Computed values

The (10-10) surface of K2PtF6 (P-3m1) (15.3 Å film) was studied in r²SCAN, where its E_vac − E_CBM equals 3.41 eV. The (001) surface of lanthanum yttrium oxide (No. 12) (11.4 Å film) was studied in vdW-DF-C09, where its E_vac − E_CBM equals 1.17 eV. Within LAK, the (010) surface of AlBN2 (No. 8) (8.2 Å film) (remark: doubtful: it includes the strain energy of another functional's geometry) is found to have a surface formation energy of 1.59 J m-2. Within revPBE+D3(BJ), Se2S (No. 5) (remark: doubtful) is found to have a direction-averaged hole mass mh (harmonic mean) of 0.269 mₑ. Within GGA-PBEsol, the (001) surface of RhRu2 (No. 63) (6.4 Å film) is found to have an E_vac − EF of 5.21 eV. The (010) surface of NbTaHfC3 (No. 44) (4.5 Å film) was studied in r²SCAN, where its electronic density of states near the Fermi level (within about 0.2 eV) equals 0.357 states/eV per atom. Within HSE06@PBE, a two-dimensional structure of NbAlN2Br2 (No. 6) (2 layers) is found to have a calculated Eg^dir of 3.288 eV. The neutral O vacancy (VO) in KO3Br (No. 160) (45-atom cell) was studied in r2SCAN0, where its calculated maximum bandgap in the neighbourhood of the Fermi energy equals 5.120 eV and its calculated energy separation between the highest filled and lowest empty states equals 5.120 eV. Experiment gives AlN (F-43m) a smallest direct gap of 5.93 eV (film, spectroscopic ellipsometry). The (001) surface of aluminum nitride (No. 225) (10.1 Å film) was studied in GGA-PBE, where its calculated Eg^dir equals 3.319 eV. Within GGA-PBEsol, a substitutional Zn impurity at the Tl site (ZnTl) in a sheet of TlGeF3 (1 in 4) is found to have a calculated maximum bandgap in the neighbourhood of the Fermi energy of 1.726 eV and a calculated energy separation between the highest filled and lowest empty states of 0.367 eV. Within GGA-PBEsol, a substitutional Ga impurity at the Ru site (GaRu) in SnRuSr2O6 (No. 87) (1 in 4) is found to have a net μ_spin per cell of 7 μ_B and a largest on-site spin moment of 1.190 μ_B. Within GGA-PBE, the (100) surface of Si2CGe (No. 31) (9.7 Å film) is found to have an E_vac − E_CBM of 4.63 eV.